When BaAl2P4O14 (No. 2) is calculated with r2SCAN+SOC, the r2SCAN+SOC band gap is 6.34 eV.
We ran r2SCAN+U on Ni3TeO6 (No. 14) and found that its atomic volume is 10 Å³ per atom. Experiment gives Ni3TeO6 (R3) a volume of 10.37 Å³/atom (292 K, diffraction).
When LiAlCr4S8 (F-43m) is calculated with r2SCAN, the EFG Vzz (Li) is 0.00 ×10²¹ V/m², the EFG Vzz (Al) is 0.082 ×10²¹ V/m², the ηQ(Al) is 0.00, the size of the Al NMR quadrupolar coupling CQ is 0.291 MHz, the highest ν_NQR(Al) is 0.087 MHz and the EFG Vzz (Cr) is -0.56 ×10²¹ V/m².
We ran r2SCAN+rVV10 on IrMnSb6 (No. 12) and found that its atomic volume is 26 Å³ per atom.
We ran r2SCAN+U on MoCrO4Cl (No. 12) and found that its magnetic transition temperature from mean-field theory (MFT) is 39 K, its Weiss temperature is 6.5 K, its energy span of the magnon dispersion is 12 meV, its speed of the fastest magnons is 2.7 km/s and its magnon velocity (minimum) is 0.06 km/s.
We ran r2SCAN+rVV10 on Pd3ScBa2Sb4 (No. 115) and found that its average imaginary part of the interband relative permittivity (800–2500 nm) is 16.
We ran r2SCAN on RhTa2Ti5 (No. 42) and found that its ε1 at 633 nm is -1.8 and its imaginary relative permittivity (2nk) at 633 nm is 23.
When Ca2NiPt3As4 (P-4m2) is calculated with r2SCAN, the CIELAB lightness is 74, the a* value is 9, the b* is 14 and the metric chroma C*ab is 16.
When AlCoHf (No. 189) is calculated with r2SCAN, the ωp is 2.64 eV, the √⟨v_F²⟩ is 2.69 ×10⁵ m/s, the ρλ is 21.1 ×10⁻¹⁶ Ω m², the ħω_p,min is 2.16 eV, the largest principal plasma frequency is 3.41 eV and the electrical resistivity times electron mean free path (ρ·λ) for transport along the best axis is 14.6 ×10⁻¹⁶ Ω m².
When InSI (No. 14) is calculated with r2SCAN+rVV10, the atomic volume is 32 Å³ per atom.
When Bi4Zn3Ba2 (No. 64) is calculated with r2SCAN+rVV10, the nearest-neighbour bond length d(Zn–Bi) is 2.79 Å and the nearest-neighbour bond length d(Ba–Bi) is 3.50 Å.
We ran r2SCAN on Ga4CO4 (No. 36) and found that its atomic volume is 14 Å³ per atom.